DFT results

At the r2SCAN+D4 level, Li (lithium) [Im-3m] shows a unit-cell parameter a of 3.472 Å. Experimentally, it has a = 3.51 Å (298 K). According to vdW-DF3-opt2, cadmium ferrite (CdFe2O4) has a unit-cell parameter a of 8.697 Å. When it is measured, a = 8.7 Å (spinel). At the GGA-PBEsol level, BiTaO4 (bismuth tantalate) [Pnna] shows a unit-cell parameter a of 5.653 Å, a b lattice parameter of 11.751 Å and a lattice parameter c of 4.970 Å. Measurements on it find a = 5.638, b = 11.773, c = 4.961 Å (diffraction, on the paper's own axes). According to AM05, LiCaAlF6 [P-31c] has a unit-cell parameter a of 5.038 Å and a lattice parameter c of 9.678 Å. In the lab, it shows a = 5.02, c = 9.67 Å (colquiriite).